First-principles data

- tungsten diselenide, two-dimensional crystal, +2% equibiaxial in-plane strain: DFT-PBEsol strain energy Es 11.20 meV atom⁻¹, mean in-plane 2D stress (positive = tensile) 2.829 N/m
- TaB (Fm-3m): DFT-PBE (remark: without LO-TO splitting) highest phonon wavenumber at q = 0 (without LO–TO splitting) 583 cm^-1
- Pb3Hf2SnO9 (P3m1, no. 156): MACE-MPA-0 (machine-learned potential) lowest zone-center optical phonon frequency (negative if imaginary) 22.22 cm^-1
- Ca2AuAgSb4 (P-4m2, no. 115): DFT-PBEsol ΔHf -0.54 eV/atom
- CoNi2Si6 (I4/mmm), at 1.5 GPa: DFT-PBEsol lattice parameter along the a axis 3.774 angstrom, length of lattice vector c 15.94 angstrom, ρ 5.042 g/cm³, average nearest-neighbor distance 2.296 angstrom, shortest Co–neighbor distance in the first coordination shell 2.292 angstrom, longest Co–X distance (X = first-shell neighbor) 2.292 angstrom
- MoSe2, sheet: DFT-PBE lattice parameter along the a axis 3.287 angstrom, unit-cell parameter b 5.957 angstrom, average nearest-neighbor distance 2.548 angstrom, thickness between the outermost atoms 3.742 angstrom, shortest Se–neighbor distance in the first coordination shell 2.514 angstrom, longest Se–X distance (X = first-shell neighbor) 2.649 angstrom
- ZnIn2O4 (Pnma), -2.4% uniaxial strain along [100]: MACE-MPA-0 (machine-learned potential) atomic volume 13.5 Å³ per atom
- BAlN2 (P-4m2), -1.5% biaxial strain in the (001) plane: PBE+D3(BJ) effective mass of electrons 0.42 m_0
- SnGe (F-43m), +3% biaxial strain in the (001) plane: DFT-PBEsol (remark: without LO-TO splitting) highest phonon wavenumber at q = 0 (without LO–TO splitting) 220 cm^-1
- AlLa (Pm-3m): DFT-r2SCAN elastic stiffness coefficient c44 52.58 GPa, ν (Hill average) 0.244, longitudinal wave speed cL in a polycrystal 4.342 km/s, S-wave velocity of the polycrystalline material 2.526 km/s, Debye temperature from elastic wave velocities 275.8 K
- BaMnPbBi (Imm2, no. 44), ε_[001] = +3.6%, uniaxial: DFT-PBE longest Ba–X distance (X = first-shell neighbor) 4.177 angstrom, average strain perpendicular to the loading direction -1.179 %
- B2AsN (P-4m2, no. 115): DFT-r2SCAN atomic volume 9.6 Å³ per atom
- ZrHfSiO6 (P2, no. 3), pressurized to 0.5 GPa: HSE06@PBE calculated minimum direct band gap 6.484 eV
- Sn3Ge4Si3 (Cm, no. 8), (11-20) biaxial strain, ε∥ = +3%, ε⊥ = 0: revTPSS strain energy Es 20.11 meV atom⁻¹, mean in-plane stress (negative in compression) 3.809 GPa
- Ag3In4Sb (Pm), +0.75% shear strain between [100] and [010]: DFT-PBEsol average nearest-neighbor distance 2.804 angstrom, shortest Sb–neighbor distance in the first coordination shell 2.803 angstrom, longest Sb–X distance (X = first-shell neighbor) 3.003 angstrom
- tetramanganese nitride (Pm-3m, no. 221), (111) in-plane biaxial strain of +2.4%: DFT-PBEsol (remark: doubtful) DOS at the Fermi level 1.103 states/eV per atom, near-EF spin polarization 60.11 %, highest spin magnetic moment among all atomic sites 3.121 μ_B, strain energy Es 16.53 meV atom⁻¹, mean in-plane stress (negative in compression) 10.36 GPa [lab value: unstrained Mn4N (Pm-3m): ordered moment 3.8 μB (for Mn, 1a site)]
- Cd3ZnS4 (P-43m, no. 215): DFT-PBE lattice parameter along the a axis 5.809 angstrom, ρ 4.497 g/cm³, average nearest-neighbor distance 2.450 angstrom
- tetragonal copper(I) iodide, ε_[110] = +2%, uniaxial: DFT (LDA) atomic volume 24.5 Å³ per atom [lab value: unstrained CuI (F-43m): volume 29.08 Å³/atom (diffraction)]
- GeSi2O6 (C222, no. 21): r²SCAN+D3(BJ) calculated minimum direct band gap 5.245 eV
- YOCl (Cmme), on the lattice of NdOCl: DFT-PBEsol average nearest-neighbor distance 2.544 angstrom, Y-site bond length averaged over the 4 nearest neighbours 2.256 angstrom
- AuTeI (P21/c, no. 14): rev-vdW-DF2 atomic volume 34.0 Å³ per atom [lab value: volume 32.36 Å³/atom (diffraction)]
- PbSi4C7 (P-6, no. 174), pressurized to 3 GPa: DFT (LDA) atomic volume 12.4 Å³ per atom
- CuAu-ordered GaAlAs2: DFT (LDA) atomic volume 22.2 Å³ per atom
- LiCu4PSb2 (P4/mmm, no. 123): PBE+D3(BJ) average DOS within approximately ±0.2 eV of the Fermi level 0.407 states/eV per atom